First-principles data

Crystal, Symmetry, Case, experimental value, Functional, Remark, Result
TiSi₃O₈, "Fmm2, No. 42", -, -, r²SCAN, -, directionally averaged hole effective mass (harmonic mean) 1.613 m_0
Si5CGe4, I-4m2, +1% biaxial strain in the (001) plane, -, GFN1-xTB (tight binding), -, volume per atom 20 Å³ per atom
CsCl-type ScCu, -, -, -, r²SCAN, -, elastic stiffness constant C44 50.45 GPa; Poisson's ratio (Voigt–Reuss–Hill average) 0.303; polycrystalline longitudinal sound velocity 5.370 km/s; transverse acoustic velocity v_T in polycrystalline form 2.853 km/s; elastic Debye temperature θ_D 369.0 K
CaTeO₄, "Cmcm, No. 63", -, -, LDA, -, computed lowest direct band-gap energy E_dir 2.510 eV
ordered Hg₀.₂₅Zn₀.₇₅S₀.₇₅Se₀.₂₅, "P3m1, No. 156", -, -, PBE, -, formation enthalpy -0.6 eV atom⁻¹
BAs, "P6₃/mmc, No. 194", -, -, rev-vdW-DF2, doubtful, cell length c 7.448 Å
Ni₃Ga₂Sn₂, "Cm, No. 8", "ε = +2% along [100], all other strain components zero", -, PBE, -, DOS near E_F (about ±0.2 eV) 0.486 states/eV per atom; total energy per atom referenced to zero strain 2.545 meV atom⁻¹; axial stress under uniaxial loading (tensile positive) 2.835 GPa
CuZn₂I₆, -, "atomically thin sheet, in the CuNi₂I₆ lattice", -, r²SCAN, -, VBM depth below vacuum 5.7 eV
Ga₂AlAs₃, "P3m1, No. 156", -, -, LDA, -, volume per atom 22 Å³ per atom
cubic ThO₂, -, strained +1.8% in shear between [001] and [110], "unstrained ThO2 (fluorite (cubic), Fm-3m): band gap 5.4 eV (single crystal, spectroscopic ellipsometry)", HSEsol, -, computed lowest direct band-gap energy E_dir 6.151 eV
Ba₂LaTaO₆, "Pmm2, No. 25", at a pressure of 4 GPa, -, HSE06@PBE, -, computed band-gap energy 4.2 eV
orthorhombic LaBa₂Cu₃O₇, -, -, -, PBEsol, -, formation enthalpy -1.9 eV atom⁻¹
Cd4STe3, P-4m2, -, -, PBE, -, computed lowest direct band-gap energy E_dir 0.507 eV
ScGa2N3, P3m1, -, -, PBEsol, -, formation enthalpy -1.0 eV atom⁻¹
FeZn₁₃, "C2/m, No. 12", +1.5% (001) biaxial strain, "unstrained FeZn13 (C2/m): volume 14.66 Å³/atom (293 K, diffraction)", CHGNet 0.3.0 (machine-learned potential), -, volume per atom 15 Å³ per atom
Hf2ZrTi2N5, Imm2, -, -, PBEsol, -, maximum distance from Hf to its first-shell neighbors 2.235 Å
Li₂CrSe₂, "P4̄m2, No. 115", -, -, PBEsol, -, magnetization M 0.8 μB per atom
ordered Cd₀.₅Zn₀.₅SnO₂, "Pmm2, No. 25", -, -, r²SCAN, -, computed band-gap energy 0.0 eV
Na₂CuF₄, "P2₁/c, No. 14", -, -, PBE+D4, -, largest local magnetic moment (spin contribution) 0.760 μ_B
ordered Cd₀.₅Zn₀.₅Te, "P3m1, No. 156", -, -, PBE, -, computed lowest direct band-gap energy E_dir 0.614 eV
InGaSe2, P-6m2, -, -, SevenNet-l3i5+D3(BJ) (machine-learned potential), -, volume per atom 27 Å³ per atom
ordered Cd₀.₅Zn₀.₅S₀.₅Se₀.₅, "Pmm2, No. 25", +1.2% [010] uniaxial strain, "Cd0.5Zn0.5S0.5Se0.5 (wurtzite, P63mc): band gap 2.43 eV (film, 300 K, optical transmission)", HSE06@PBE, -, computed band-gap energy 1.9 eV
TaGeSi, "I4mm, No. 107", -, -, PBE, -, a-axis lattice constant 3.344 Å; cell length c 8.385 Å; mass density 9.975 g cm⁻³; mean nearest-neighbour (NN) spacing 2.734 Å; shortest Si nearest-neighbour distance 2.723 Å; maximum distance from Si to its first-shell neighbors 2.842 Å
HfSi₂, "P6/mmm, No. 191", -, "HfSi2 (Cmcm): band gap 0 eV (metallic, no gap)", SCAN, -, computed band-gap energy 0.0 eV